TaMnCoGa (F-43m, cubic) was studied in PBEsol, where its DOS within ~0.4 eV of EF equals 0.509 states/eV per atom. Within PBEsol, Ba4CuAu2 (C2/m) is found to have a V/N of 37 Å³/atom. Within optB88-vdW, a (11-20) surface slab of BaNiF6 (~11 Å thick, outermost F replaced by Br) is found to have a net spin moment of 0.2 μ_B/atom. Within HSE06, Sc5Sb4Se (I4/m, tetragonal) is found to have a V/N of 24 Å³/atom. Within optB88-vdW, a (110)-oriented HfAuCuIn surface (F-43m, cubic) (6.9-Å-thick slab) is found to have a calculated electronic band gap of 0.0 eV. K3NaCu4S4 (C2/m, monoclinic) was studied in HSE06, where its average distance between K and its 12 nearest neighbours equals 3.277 Å and its average distance between Na and its 12 nearest neighbours equals 3.179 Å. Within HSE06, a neutral Y monovacancy in YSc4AlN6 (Pmm2, orthorhombic) (calculated in a cell of 48 atoms) (remark: doubtful: the moment doesn't fit the electron count, so bands are partly filled on this k-mesh) is found to have a calculated width of the largest electronic gap close to EF of 0.480 eV, a calculated HOMO-LUMO gap of 0.000 eV, a total magnetic moment per cell of 1.75 μB and a maximum site-projected spin moment of 0.397 μB. Within PBEsol, La substituting for Zr in cubic BaZrO3 (Pm-3m) (1 in 8) is found to have a calculated width of the largest electronic gap close to EF of 3.002 eV and a calculated HOMO-LUMO gap of 0.000 eV. Experiment gives undoped BaZrO3 (Pm-3m) a band gap of 4.93 eV (powder, diffuse reflectance).